DFT results

Formula, Space group, Case, experiment, Theory, Remark, Result
Mo₃PtS₇Te, P3m1, -, -, rVV10, -, mean density of states in a window of roughly ±0.4 eV centred on EF 0.297 states/eV per atom
perovskite lanthanum yttrium oxide, -, +1.2% biaxial strain in the (001) plane, -, G0W0+BSE, doubtful, lowest direct exciton binding energy 0.704 eV; lowest dipole-allowed exciton energy 6.695 eV; refractive index at 589 nm including excitonic effects 2.012
LaEu₃Po₄, Pm-3m, -, -, DFT-PBEsol, -, Poisson's ratio from the Hill-averaged bulk and shear moduli 0.263; longitudinal sound speed in the polycrystalline material 2.899 km s⁻¹; polycrystalline shear wave velocity 1.643 km s⁻¹; ΘD (elastic) 166.2 K
chalcopyrite zinc germanium arsenide, -, -, volume = 22.40 Å³/atom (diffraction), DFT (r2SCAN), -, cell volume per atom 22.6 Å^3/atom
ordered PbSe₀.₅Te₀.₅, R-3m, -, -, DFT-PBEsol, -, cell volume per atom 30.8 Å^3/atom
β-tungsten monoboride, Cmcm, -, -, mBEEF, -, mean density of states in a window of roughly ±0.2 eV centred on EF 0.379 states/eV per atom; ⟨vF⟩ 6.910 10⁵ m/s
LuCoPO, P4/nmm, +1.5% biaxial strain in the (001) plane, -, hybrid DFT (HSE06), -, mean density of states in a window of roughly ±0.2 eV centred on EF 0.137 states/eV per atom; spin polarization P close to the Fermi level 32.11 %; maximum spin magnetic moment on a single atom 0.764 Bohr magnetons; E_strained − E_unstrained 5.029 meV per atom; direction-averaged in-plane stress σip (positive for tension) 3.844 GPa
theta-alumina, C2/m, -2% biaxial strain in the (001) plane, unstrained Al2O3 (C2/m): volume = 9.37 Å³/atom (diffraction), DFT (r2SCAN), -, cell volume per atom 9.1 Å^3/atom
HgGa₄P₄Te, R3m, -, -, SCAN, -, mean density of states in a window of roughly ±0.2 eV centred on EF 0.057 states/eV per atom
sulfur dioxide (SO₂), P2₁2₁2₁, -, -, HSE06+D3(BJ), -, lowest optical phonon frequency at Γ (imaginary shown as negative) 48.84 1/cm
Al₃P₂As, I-4m2, -, -, DFT-PBEsol, without LO-TO splitting, highest-frequency Γ mode without LO–TO splitting 436 1/cm
SrHfP₂O₈, C2/m, -, -, DFT-PBEsol, -, shear modulus (VRH average) 41.60 GPa; VRH-averaged elastic modulus E 102.9 GPa; Poisson's ratio from the Hill-averaged bulk and shear moduli 0.237; longitudinal sound speed in the polycrystalline material 5.146 km s⁻¹; polycrystalline shear wave velocity 3.020 km s⁻¹
chalcopyrite zinc tin nitride, -, at 7.5 GPa, -, hybrid DFT (HSE06), -, cell volume per atom 12.9 Å^3/atom
In₃Al₂GaP₅Bi, Cm, -, -, HSEsol, -, cell volume per atom 24.1 Å^3/atom
Ti₄Bi₂Sb₅As, Amm2, "+2.4% biaxial strain in the (010) plane, other dimensions held", -, hybrid DFT (HSE06), -, computed Eg 0.00 eV
NaLiSrSiO₄, I-4, -, -, DFT-PBEsol, -, formation enthalpy -2.63 eV/atom